Computed values

We ran DFT (PBE) on cubic CsF3Pb (+0.5% uniaxial strain along [111]) and found that its cell volume per atom is 23.2 Å³ per atom. Experimentally, unstrained CsF3Pb (Pm-3m) has a volume of 22.12 Å³/atom (diffraction).
When fluorite-type CoSi2 is calculated with DFT (PBE), the cell volume per atom is 12.8 Å³ per atom. In the lab, it shows a volume of 12.87 Å³/atom (diffraction).
We ran r2SCAN meta-GGA on MnP-type PtGe (Pnma) (+1.6% biaxial strain in the (001) plane) and found that its cell volume per atom is 16.7 Å³ per atom. Measurements on unstrained PtGe (Pnma) find a volume of 16.08 Å³/atom (diffraction).
We ran SevenNet-0 (machine-learned potential) on ordered W0.5Mo0.5 (Cmme) (+0.8% biaxial strain in the (001) plane) and found that its cell volume per atom is 16.2 Å³ per atom.